DFT results

Within HSE06, Sr₂Bi₂S₅ (strontium bismuth sulfide) [P-3m1] is found to have a calculated minimum vertical gap between the valence and conduction bands of 1.79 eV.
Ba₄AlNbO₈ (barium aluminum niobium oxide) [Cmmm] was studied in HSE06, where its calculated minimum vertical gap between the valence and conduction bands equals 4.26 eV, its mass density equals 6.22 g/cc and its formation energy with respect to competing phases equals 29 meV atom⁻¹.
Within r2SCANh, Na3AgSn2O6 [C2/m] is found to have a calculated minimum vertical gap between the valence and conduction bands of 2.72 eV, a calculated band gap including spin-orbit coupling of 2.23 eV, a mass density of 5.71 g/cc and a formation energy with respect to competing phases of 20 meV atom⁻¹.
Within HSE06, B20 RuGe is found to have a calculated minimum vertical gap between the valence and conduction bands of 0.70 eV, a calculated band gap including spin-orbit coupling of 0.51 eV, a mass density of 10.26 g/cc and a formation energy with respect to competing phases of -46 meV atom⁻¹. As measured, it has a band gap of 0.15 eV (B20 cubic, ceramic, electrical resistivity).
8H hexagonal perovskite Ba₂CrTaO₆ was studied in HSE06, where its calculated minimum vertical gap between the valence and conduction bands equals 3.87 eV.
zircon-type HfSiO₄ was studied in r2SCANh, where its calculated minimum vertical gap between the valence and conduction bands equals 7.36 eV, its calculated band gap including spin-orbit coupling equals 6.98 eV, its mass density equals 6.99 g/cc and its formation energy with respect to competing phases equals -41 meV atom⁻¹. Experiment gives it a density of 6.97 g/cm³ (hafnon, calculated from X-ray cell, synthetic). Experiment gives HfSiO4 (amorphous) a band gap of 6.0 eV.
Sr₂InTaO₆ (strontium indium tantalum oxide) [P2₁/c] was studied in HSE06, where its calculated minimum vertical gap between the valence and conduction bands equals 6.00 eV. Experimentally, it has a band gap of 3.84 eV (powder, diffuse reflectance).
Within r2SCANh, Cu₂CdSiS₄ [I-42m] is found to have a calculated minimum vertical gap between the valence and conduction bands of 2.15 eV, a calculated band gap including spin-orbit coupling of 2.13 eV, a mass density of 4.30 g/cc and a formation energy with respect to competing phases of -27 meV atom⁻¹. Experiment gives Cu2CdSiS4 (orthorhombic, Pmn21) a band gap of 2.45 eV and a density of 4.27 g/cm³ (X-ray density).